DFT results

Task: estimate the revPBE+D3 result for RbLuSe<sub>2</sub> (space group R-3m, rhombohedral) (+6.75% shear strain between [11-20] and [1-100]).
Answer: strain energy per atom 12.22 meV per atom and shear stress τ 1.923 GPa

Q: What does PBE give for BiSbO<sub>4</sub> (space group Cmmm, orthorhombic) (+1.6% uniaxial strain along [010]) (remark: without LO-TO splitting)?
A: The top zone-centre optical mode is 662 cm-1.
Measurements on unstrained BiSbO4 (C2/c) find a highest zone-centre phonon of 783 cm⁻¹ (powder, Raman).

Task: estimate the PBE result for InAl2P3 (space group P3m1).
Answer: volume per atom 22.6 Å3/atom

Task: estimate the r2SCAN result for AgInW<sub>2</sub>O<sub>8</sub> (space group P2/c, monoclinic) (-2.4% biaxial strain in the (001) plane, other dimensions held).
Answer: average nearest-neighbor distance ⟨d<sub>NN</sub>⟩ 1.895 angstrom, d<sub>min</sub>(W–first shell) 1.742 angstrom and maximum first-shell W–neighbour separation r<sub>max</sub> 2.185 angstrom

Task: estimate the PBEsol result for ZrTi7Si8 (space group Pmmm) (+2% uniaxial strain along [100], other dimensions held).
Answer: calculated E<sub>gap</sub> 0.00 eV

Q: What does PBE give for Zr<sub>3</sub>SiO<sub>8</sub> (space group C2/m, monoclinic)?
A: The calculated E<sub>gap</sub> is 2.45 eV.

Q: What does PBEsol give for GaAl<sub>3</sub>N<sub>4</sub> (space group P-4m2, tetragonal) (at 5 GPa)?
A: The ε<sub>s</sub> is 8.6.

Task: estimate the SevenNet-0 (machine-learned potential) result for AlNbO4 (space group P-4m2).
Answer: lowest zone-center optical phonon frequency (negative if imaginary) -92.11 cm-1